PbSnSeTe in P4mm, -1.5% [001] uniaxial strain
functional: PET-MAD-S 1.6 (machine-learned potential)
mean atomic volume: 31 Å³/atom

ZrNiGe in Pnma, -1% [010] uniaxial strain
functional: DFT (PBEsol)
mean atomic volume: 15 Å³/atom

PbCu3O2Se2 in Fmm2
functional: SevenNet-l3i5 (machine-learned potential)
mean atomic volume: 19 Å³/atom

manganese dioxide in Pnnm, under biaxial strain of +1.5% in the (001) plane
functional: PET-OMat-S (machine-learned potential)
mean atomic volume: 10 Å³/atom
experiment: unstrained MnO2 (P42/mnm): volume 9.24 Å³/atom (diffraction)